Within DD-PBE0, BeZnTe2 (space group R3m, #160) (biaxially strained by +1.5% in the (0001) plane) is found to have a computed band-gap energy of 2.66 eV.
Measurements on SiO2 (P3221) find a band gap of 9.0 eV (quartz, approximate). Within r2SCAN+D4, α-quartz SiO2 (space group P3221) is found to have a computed band-gap energy of 6.66 eV.
ordered Rb0.5K0.5Cl (space group Fm-3m, #225) was studied in HSE06, where its computed band-gap energy equals 6.18 eV.
WRu3N4 (space group P3m1, #156) (at the lattice parameters of WMo3N4) was studied in HISS+SOC, where its computed band-gap energy equals 0.00 eV.
Mg2ZnCo2O5 (space group Imm2, #44) was studied in r2SCAN+rVV10, where its computed band-gap energy equals 0.54 eV.
Within HSE06, GeSb4STe6 (space group P-3m1, #164) is found to have a computed band-gap energy of 0.48 eV.
Ag2ZrF6 (space group P-31m, #162) was studied in HSE06, where its computed band-gap energy equals 4.55 eV.
4H-germanium (-1.6% [11-20] uniaxial strain) was studied in r2SCAN0, where its computed band-gap energy equals 1.40 eV.
In4Al2N3Sb3 (space group P3m1, #156) was studied in vdW-DF2, where its computed band-gap energy equals 0.00 eV.
In2Au4SbBi (space group Fmmm, #69) was studied in HSE06, where its computed band-gap energy equals 0.00 eV.
Within SOGGA11, SrLaNO (space group R3m, #160) is found to have a computed band-gap energy of 1.82 eV.
Within r2SCAN, Heusler LiAg2In is found to have a computed band-gap energy of 0.00 eV.
CdHg3Te4 (space group I-42m) was studied in HSE06, where its computed band-gap energy equals 0.28 eV.
When unstrained MgWO4 (wolframite, monoclinic, P2/c) is measured, the band gap is 4.06 eV. wolframite-type magnesium tungstate (space group P2/c, #13) (biaxially strained by -2% in the (001) plane) was studied in HSE06, where its computed band-gap energy equals 4.98 eV.
ordered Zr0.5Ti0.5Se2 (space group P2/m, #10) was studied in rVV10, where its computed band-gap energy equals 0.00 eV.
Within HSE06, Sc3Ru3Ge2Si (space group P-62m, #189) is found to have a computed band-gap energy of 0.00 eV.
In the lab, BeS (F-43m) at ambient pressure shows a band gap of 5.5 eV. wurtzite beryllium sulfide (at a pressure of 16 GPa) was studied in r2SCAN, where its computed band-gap energy equals 3.56 eV.
Lu2Pt2Al (space group Immm, #71) (at the lattice parameters of Lu2Ni2Al) was studied in HSE06, where its computed band-gap energy equals 0.00 eV.
Within HSE06, CsRbP2F8 (space group C2) (on the lattice of CsRbAs2F8) is found to have a computed band-gap energy of 6.11 eV.
Experimentally, TiS2 (CdI2 type, P-3m1) has a band gap of 0.3 eV (single crystal). titanium disulfide (space group P21/c, #14) was studied in r2SCAN, where its computed band-gap energy equals 0.34 eV.
Within PBEsol, BeZn3S2Se2 (space group Amm2, #38) is found to have a computed band-gap energy of 1.99 eV.
Within HSE12s, TaW2MoN4 (space group Amm2) is found to have a computed band-gap energy of 0.00 eV.
TaNb2C2 (space group Immm, #71) (at the lattice parameters of ZrNb2C2) was studied in HSE06, where its computed band-gap energy equals 0.00 eV.
KScO2 (space group P63/mmc, #194) (at the lattice parameters of KLuO2) was studied in PBEsol, where its computed band-gap energy equals 3.66 eV.